DFT results

formula	space group	case	functional	remark	net magnetic moment μ [μB per atom]	measured
CaCr4MnSe8	F-43m	+0.5% strain applied along the [111] axis	r2SCAN+rVV10	-	1.21	-
CoNiSnZn	I-4m2	lattice parameters set to CoNiZnGe values	GGA-PBEsol	-	0.00	-
Al4Co6CuRu	I4mm	-	PBEsol+SOC	-	0.57	-
Heusler Co2FeIn	Fm-3m	-	r²SCAN	-	1.38	-
TiHfZn4	F-43m	on the lattice of TiNbZn4	HSE12	-	0.44	-
Co2FeAl	Fm-3m	+0.75% uniaxial strain along [111]	optB88-vdW	-	1.24	unstrained Co2FeAl (Fm-3m): saturation moment per atom 1.38 μB
Ir2Mn	Cmmm	+2.4% strain applied along the [010] axis	HSE	-	1.12	-
AuBa2CuO4	P4/mmm	-	optB86b-vdW	-	0.00	-
AlCo2Mn	Fm-3m	ε_biax = +0.8% in the (001) plane	DFT-LDA	-	1.01	unstrained AlCo2Mn (Fm-3m): saturation moment per atom 1 μB
FeNi2Te4	C2/m	+3% biaxial strain in the (001) plane, other dimensions held	r²SCAN	-	0.25	-
SnV3CGe3	P3m1	on the lattice of SnSi3CGe3	GGA-PBEsol	-	0.24	-
hexagonal Mn3Sn	P63/mmc	-	DFT-LDA	-	2.40	-
BaSr2CoSi2O8	P-3m1	-	PBEsol+U	-	0.21	-
Al4Co5Si	P4/mmm	-	GGA-PBEsol	-	0.11	-
CrNi5	F-43m	-	rMS-RPBEl	not the ground state	1.09	-
CoIrRhW	I-4m2	-	GGA-PBEsol	-	0.37	-
CrRu2	Cmmm	lattice parameters set to CrAu2 values	r²SCAN	-	0.00	-
Heusler Co2FeSi	-	-3.6% strain applied along the [001] axis	HSE	-	1.50	unstrained Co2FeSi (L2_1 Heusler, Fm-3m): saturation moment per atom 1.492 μB (5 K, SQUID magnetometry)
V2Pd5Rh	I4/mmm	-	vdW-DF2	-	0.22	-
Co2La2O3S2	I4/mmm	-	rev-vdW-DF2+SOC	not the ground state	0.62	-
ordered SrMnSn0.75Ge0.25	I4mm	-	r²SCAN	not the ground state	1.58	-
VPt	Pm-3m	-	DFT-LDA	-	0.77	-
ScTiInAl	I4/mmm	on the lattice of ZrScInAl	r²SCAN	-	0.47	-
Cu3Au-type NiPt3	-	-	r²SCAN	doubtful	0.45	-